compound, symmetry, case, method, remark, resistivity from phonons at 300 K (in the basal plane) [μΩ cm], resistivity from phonons at 300 K (along c) [μΩ cm], electron-phonon coupling constant λ, electrons' mean free path at 300 K [nm], observed
indium, I4/mmm, uniaxial strain ε = +1% along [001], r2SCAN, -, 9.695, 9.722, 1.105, 8.052, "unstrained In (I4/mmm): resistivity = 8.33 μΩ cm (in the basal plane, 298 K), electron–phonon coupling constant = 0.69 (by McMillan's formula, inverted McMillan formula from Tc and the Debye temperature); unstrained In (tetragonal, I4/mmm): resistivity = 8 μΩ cm (single crystal, along c, 298 K)"
Mo4Cu, I4/m, with the lattice vectors of Mo4Ag, r2SCAN, -, 60.25, 38.86, 1.151, 2.308, -
Sc6Ga2N, Fm-3m, "+1% biaxial strain in (001), no Poisson relaxation", r2SCAN, -, 79.01, 78.86, 0.489, 2.623, -
RuPt2Zn, P4/mmm, -, r2SCAN, -, 17.31, 16.96, 0.464, 4.901, -
TaW2N3, R32, -, r2SCAN, -, 31.97, 27.86, 1.327, 2.420, -
RhPd, P3m1, -, r2SCAN, -, 12.37, 18.91, 0.359, 5.386, -
ScHf5, P-62m, -, PBEsol, -, 34.89, 44.47, 0.373, 5.543, -
Ba2SrAg, P4/mmm, -, r2SCAN, -, 38.19, 46.57, 0.276, 7.383, -
RuCoGa2, P4/mmm, -, r2SCAN, -, 4.881, 5.561, 0.125, 22.54, -
Y4Rh3Pd, P4/mmm, -, r2SCAN, -, 10.07, 7.626, 0.159, 17.89, -
ZrNiSi2, P4/nmm, -, r2SCAN, -, 21.66, 39.76, 0.318, 6.255, -
TiTaHfAl5, P4/mmm, -, r2SCAN, -, 14.88, 27.50, 0.194, 11.79, -
Hf2CN, P63/mmc, -, r2SCAN, -, 38.20, 32.34, 0.762, 3.579, -
ZrCuSiP, P4/nmm, -, PBEsol, -, 12.41, 31.07, 0.146, 21.59, -
YNiGa2, R-3m, on the lattice of YNiSi2, PBEsol, -, 15.72, 50.54, 0.394, 7.127, -
VMo2B2, P4/mbm, -, r2SCAN, -, 19.65, 44.13, 0.515, 5.128, -
Ti2CuAl8, P4/mmm, -, r2SCAN, -, 27.05, 32.25, 0.430, 5.329, -
LaRh2Zn4, I4/mmm, on the lattice of LaRh2Cu4, PBEsol, -, 21.77, 42.54, 0.426, 5.754, -
MgLaIrGe2, I-4m2, -, r2SCAN, -, 32.54, 33.09, 0.295, 7.367, -
MgTiGa2, P4/mmm, with the lattice vectors of MgZrGa2, r2SCAN, -, 16.84, 13.87, 0.240, 10.42, -
La2SbSe, R-3m, -, r2SCAN, -, 30.10, 24.14, 0.278, 8.280, -
Sc3N, R-3c, -, r2SCAN, doubtful, 146.3, 58.49, 0.343, 2.315, -
Hf3ZrC2N2, P4/mmm, -, r2SCAN, -, 13.98, 19.12, 0.477, 8.771, -
ordered Hf1.5Zr0.5Rh, P4/mmm, with the lattice vectors of Hf3TaRh2, PBEsol, -, 28.40, 59.71, 0.624, 3.938, -